First-principles data

| crystal | symmetry | system | theory | remark | result | experiment |
|---|---|---|---|---|---|---|
| ScTiRe4 | No. 216 | - | LDA | - | DOS within ~0.4 eV of E_F 0.943 states/eV per atom | - |
| CaLi2InS4 | No. 121 | - | vdW-DF-cx | doubtful: it relaxed to a cell whose proportions differ from the given one's by over 8%; without LO-TO splitting | highest optical phonon frequency at Γ 435 cm-1 | - |
| In4PSb3 | No. 160 | -3% isotropic strain within the (0001) plane | PET-OMAD-S (machine-learned potential) | - | lowest zone-centre optic mode frequency (negative when imaginary) 28.44 cm-1 | - |
| HfRu2Si | No. 225 | - | r2SCAN+SOC | - | computed E_g^dir 0.386 eV | - |
| NbAs | I41md | -1.2% biaxial strain in the (100) plane | SOGGA11 | without LO-TO splitting | highest optical phonon frequency at Γ 260 cm-1 | unstrained NbAs (non-centrosymmetric body-centred tetragonal (NbAs type), I41md): highest zone-centre phonon 268.2 cm⁻¹ (single crystal, 300 K, polarized micro-Raman) |
| VNi | No. 11 | uniaxially strained by +1.6% along [010] | SevenNet-l3i5 (machine-learned potential) | without LO-TO splitting | highest optical phonon frequency at Γ 269 cm-1 | - |
| MgO2 | Pa-3 | - | HSE06 | - | computed E_g^dir 6.423 eV | MgO2 (Pa-3): optical gap 4.41 eV (nanostructure, UV-Vis absorption) |
| BaMnWO6 | No. 149 | uniaxially strained by -1% along [11-20] | GW (G0W0 from r2SCAN) | - | computed band gap 3.7 eV | - |
| MnRuNiAl | No. 216 | uniaxially strained by +0.75% along [001] | r²SCAN | - | net magnetization 1.0 μB/atom | - |
| SrMg2Zr2O7 | No. 44 | - | r²SCAN | - | lowest zone-centre optic mode frequency (negative when imaginary) 22.60 cm-1; average high-frequency dielectric constant 3.931; isotropically averaged refractive index n(λ → ∞) 1.983 | - |
| Ba2CuO2Cl | R-3m | - | HISS | - | average volume per atom 25 Å3/atom | volume 24.99 Å³/atom (diffraction) |
| BiIn2SbTe6 | No. 6 | - | r2SCAN+D3(BJ) | - | ΔE_f -0.3 eV per atom | - |
| copper metasilicate | No. 51 | +1% isotropic strain within the (001) plane | r2SCAN-L | not the ground state | net magnetization 0.2 μB/atom | - |
| MnInCd | Pmmm | - | r²SCAN | - | average volume per atom 23 Å3/atom | - |
| Mg2ScAg | No. 99 | with the lattice vectors of Mg2ScCu | r2SCAN+SOC | - | DOS within ~0.2 eV of E_F 0.513 states/eV per atom; mean Fermi velocity ⟨v_F⟩ 6.142 10⁵ m/s | - |
| SnGe3 | No. 63 | - | BEEF-vdW | - | ΔE_f 0.0 eV per atom | - |
| In2GaTe2Se | No. 164 | +3% isotropic strain within the (11-20) plane | HSE06 | - | computed band gap 0.0 eV | - |
| Pb2SeBr2 | No. 166 | - | HISS | - | computed band gap 2.2 eV | - |
| Hf4ZnAlN2 | No. 187 | - | HISS+SOC | - | computed band gap 0.0 eV | - |
| HfAu3S4 | No. 215 | - | vdW-DF2 | - | compression modulus 24 GPa | - |
| Y6WO12 | No. 148 | +3% isotropic strain within the (11-20) plane | GGA-PBEsol | - | strain energy 17.47 meV/atom; average in-plane stress (tensile positive) 6.695 GPa | - |
| Rh7Ga | No. 225 | - | HSEsol | - | computed band gap 0.0 eV | - |
| TiIrAgAl6 | No. 99 | - | MS-PBEl | - | DOS within ~0.2 eV of E_F 0.388 states/eV per atom | - |
| α-magnesium hydride | No. 136 | under 4.5 GPa | HSEsol | - | computed E_g^dir 5.857 eV | - |
| LaYSeP | No. 160 | - | GGA-PBEsol | - | electrical resistivity at 300 K 18 μΩ·cm | - |
| NaMg2AlS4 | No. 121 | - | PET-MAD-S 1.6 (machine-learned potential) | - | Hill shear modulus 18.42 GPa; E_VRH 49.38 GPa; C11 79.29 GPa; C12 40.67 GPa; C13 45.80 GPa; C33 52.23 GPa | - |
| ScZrGe2As2 | No. 99 | - | GGA-PBEsol | - | ΔE_f -0.7 eV per atom | - |
| CdBi4Sb4Se | No. 160 | - | r²SCAN | without LO-TO splitting | highest optical phonon frequency at Γ 196 cm-1 | - |
| V2Mo | No. 164 | - | GGA-PBEsol | - | compression modulus 224 GPa | - |
| Ba3SrHf2S8 | No. 5 | - | r²SCAN | - | ΔE_f -2.2 eV per atom | - |
| Li3AgCl4 | R3m | -1% biaxial strain in the (0001) plane | SevenNet-l3i5 (machine-learned potential) | - | strain energy 0.487 meV/atom; average in-plane stress (tensile positive) -0.346 GPa | - |
| Li4SrBi2 | No. 166 | - | PET-OMAD-S (machine-learned potential) | doubtful | mean κ_lat (T = 300 K) 1.819 W/m-K; lattice thermal conductivity perpendicular to the c axis at room temperature 2.010 W/m-K; lattice contribution to the c-axis thermal conductivity at room temperature 1.437 W/m-K; isotopically pure lattice thermal conductivity κ_pure at room temperature, averaged over x, y and z 1.822 W/m-K | - |